formula  symmetry  system  measured  functional  result
Sr2FeSn2O7  P-42_1m  -  -  PBE+U  lattice constant a 8.637 Å; cell length c 5.669 Å
zinc metavanadate (ZnV2O6)  C2  +1.5% [001] uniaxial strain  unstrained ZnV2O6 (C2): density 4350 kg/m³  PBEsol  lattice constant a 9.822 Å; cell parameter along the b axis 3.591 Å; cell length c 6.833 Å; ρ 3.648 g cm⁻³; average nearest-neighbour interatomic distance 1.737 Å; shortest V–neighbor distance in the first coordination shell 1.659 Å
Fe4Co  Fmmm  +2% [010] uniaxial strain  -  PBE  lattice constant a 2.814 Å; cell parameter along the b axis 4.100 Å; cell length c 20.09 Å; ρ 8.089 g cm⁻³; average nearest-neighbour interatomic distance 2.448 Å; shortest Co–neighbor distance in the first coordination shell 2.440 Å
scheelite-type strontium molybdate  I4_1/a  -  a = 5.396, c = 12.025 Å, density 4.662 g/cm³ (298 K)  PBE  lattice constant a 5.463 Å; cell length c 12.19 Å; ρ 4.518 g cm⁻³; average nearest-neighbour interatomic distance 1.923 Å; shortest O–neighbor distance in the first coordination shell 1.784 Å; longest O bond length in the first coordination shell 1.784 Å
LaMnPS  P4/nmm  at a pressure of 8 GPa  -  PBEsol  lattice constant a 3.718 Å; cell length c 9.763 Å; ρ 6.322 g cm⁻³; average nearest-neighbour interatomic distance 2.510 Å; shortest La–neighbor distance in the first coordination shell 2.876 Å; longest La bond length in the first coordination shell 3.267 Å
ZrTiPd2Sn2  P-4m2  at 4 GPa  -  PBEsol  lattice constant a 4.358 Å; cell length c 6.166 Å; ρ 8.355 g cm⁻³; average nearest-neighbour interatomic distance 2.661 Å; shortest Zr–neighbor distance in the first coordination shell 2.696 Å; longest Zr bond length in the first coordination shell 2.696 Å
ruthenium oxide (RuO2)  P4_2/mnm  -  a = 4.51, c = 3.11 Å (tetragonal), density 7.2 g/cm³ (rutile, directly measured density)  PBEsol  lattice constant a 4.466 Å; cell length c 3.094 Å; ρ 7.160 g cm⁻³; average nearest-neighbour interatomic distance 1.933 Å; shortest Ru nearest-neighbor distance 1.933 Å
Bi3SbSe6  -  nanosheet, uniaxial strain of +1% in the sheet plane, transverse to the shortest primitive vector  -  PBEsol  lattice constant a 4.073 Å; cell parameter along the b axis 7.150 Å; average nearest-neighbour interatomic distance 2.848 Å; geometric thickness (center to center of the outermost atoms) 6.937 Å; shortest Se–neighbor distance in the first coordination shell 2.738 Å; longest Se bond length in the first coordination shell 3.082 Å
VCu6Sn6  Cmmm  -  -  PBE  lattice constant a 5.374 Å; cell parameter along the b axis 9.378 Å; cell length c 9.435 Å
CoNi4Si10  Immm  (010) biaxial strain, ε = -1%  -  PBEsol  lattice constant a 3.759 Å; cell parameter along the b axis 5.421 Å; cell length c 18.77 Å; ρ 4.989 g cm⁻³; average nearest-neighbour interatomic distance 2.300 Å; shortest Si–neighbor distance in the first coordination shell 2.287 Å
diplatinum silicide (Pt2Si)  P6_3/mmc  at a pressure of 3 GPa  Pt2Si (I4/mmm) at ambient pressure: density 16.268 g/cm³ (X-ray)  PBE  lattice constant a 4.078 Å; ρ 15.51 g cm⁻³; average nearest-neighbour interatomic distance 2.510 Å; average distance from the Pt site to its first coordination shell 2.812 Å
TiO2-II  Pbcn  +0.5% uniaxial strain along [001]  TiO2 (Pbcn): a = 4.531, b = 5.501, c = 4.906 Å (powder, on the paper's own axes); unstrained TiO2 (TiO2 II (α-PbO2 type), Pbcn): density 4.329 g/cm³  LDA  lattice constant a 4.495 Å; cell parameter along the b axis 5.440 Å; cell length c 4.878 Å; ρ 4.447 g cm⁻³; average nearest-neighbour interatomic distance 1.865 Å; shortest O–neighbor distance in the first coordination shell 1.865 Å